First-principles data

Compound; Space group; System; Method; Result
TiCuAuIn; I-4m2; -; hybrid DFT (HSE06); formation energy per atom -0.24 eV per atom
Nd₂Ir₂O₇; Imm2; -; DFT (r2SCAN); "density ρ 9.32 g/cc; energy relative to the most stable decomposition products 38 meV atom⁻¹"
ZrBiPo₂; I4/mcm; spin-unpolarized; r2SCAN+D4; formation energy per atom -0.34 eV per atom
RbB₅C; P4/m; -; r2SCAN+rVV10; volume per atom 10.3 Å³ per atom
Al16Ti7MoO40; Pmm2; -; hybrid DFT (HSE06); calculated energy band gap 2.27 eV
K₂MgSn; P2₁/m; (001) surface; DFT (r2SCAN); E_vac − E_F 1.52 eV
WFeAl2Si2; F222; -; DFT (r2SCAN); net spin moment 0.00 Bohr magnetons per atom
K2AgSbS3; P213; (110) surface; r2SCAN+rVV10; specific surface energy 0.36 J m-2
NaLi₃Mg₄Sb₄O₁₆; C2; -; a hybrid's calculation of manganese's light (HSE06 ΔSCF on r2SCAN+U's structure, scaled to measurement); photon energy of Mn(II) emission 2.46 eV
BaZnH₄; Pnma; -; DFT (r2SCAN); net spin moment 0.00 Bohr magnetons per atom
Hf₄Zr₁₆O₃₇S; P1; neutral zirconium vacancy defect, under zirconium-rich conditions; DFT (r2SCAN); energy of formation 1.89 eV
AcNbO₄; I4₁/a; -; r2SCAN, of the electrons alone, at long wavelengths; "birefringence Δn 0.040; refractive index 2.006"
CaCdBe(SO4)F4; Pmma; -; hybrid DFT (HSE06); calculated energy band gap 5.95 eV
K₃V₂AsO₈; P1; -; DFT (r2SCAN); volume per atom 16.3 Å³ per atom
ZrGeSb; P4/nmm; -; DFT (r2SCAN); "density ρ 7.46 g/cc; cohesion energy 4.69 eV per atom; density of states at the Fermi level 0.318 per eV per atom"
BaGa₄Se₇; Pmn2₁; -; r2SCAN+rVV10; formation energy per atom -1.03 eV per atom
Na₂Mo₃S₄; P-1; -; hybrid DFT (HSE06); "calculated direct gap E_g^dir 2.22 eV; calculated band gap in the presence of spin-orbit coupling 2.07 eV"
La₂O; P4/mmm; -; r2SCAN+rVV10; volume per atom 22.7 Å³ per atom
Ag₂Pt₃HfSe₆; P-3m1; -; r2SCAN+rVV10; bulk modulus 68 GPa
ZnMnN₂; P3m1; -; DFT (r2SCAN); formation energy per atom -0.28 eV per atom
CoRhGe₂; Pmn2₁; (101) surface; RPBE; ΔE_ads of undissociated H₂ at the RPBE level -0.17 eV
Ni₆IrCu; P-6m2; -; DFT (r2SCAN); volume per atom 11.2 Å³ per atom
Sc3TiAs4; R-3m; -; DFT (r2SCAN); formation energy per atom -1.44 eV per atom
inverse perovskite Sr₃GeO; Pnma; -; hybrid DFT (HSE06); calculated energy band gap 0.73 eV
BaZn3O4; P21/m; -; HSEsol; "calculated direct gap E_g^dir 3.25 eV; calculated band gap in the presence of spin-orbit coupling 3.24 eV; density ρ 5.47 g/cc; energy relative to the most stable decomposition products 70 meV atom⁻¹"
ramsdellite-type TiO₂; -; helium interstitial; DFT (r2SCAN); "binding energy E_b of one inserted He atom -0.97 eV; relaxation volume Ω_rel of an interstitial helium atom 7.4 Å³; total magnetic moment of the cell with one extra He atom relative to the pristine cell 0.00 μ_B"
Sr7Bi8O24; P1; -; SCAN; formation energy per atom -1.77 eV per atom
Sc₂FeCo₅Si₂; P4/mbm; -; DFT (r2SCAN); calculated energy band gap 0.00 eV
Sc3Nb6C8; P-31m; -; DFT (r2SCAN); "shear modulus G 158 GPa; Young's modulus of elasticity 383 GPa"
Mg₃Ga₄O₉; C2/m; -; DFT (r2SCAN); "density ρ 5.06 g/cc; energy relative to the most stable decomposition products 38 meV atom⁻¹; cohesion energy 5.06 eV per atom"
NbRuBi; F-43m; -; HSEsol; volume per atom 19.8 Å³ per atom
Al₃VO₆; Pna2₁; -; DFT (r2SCAN); "shear modulus G 85 GPa; Young's modulus of elasticity 222 GPa"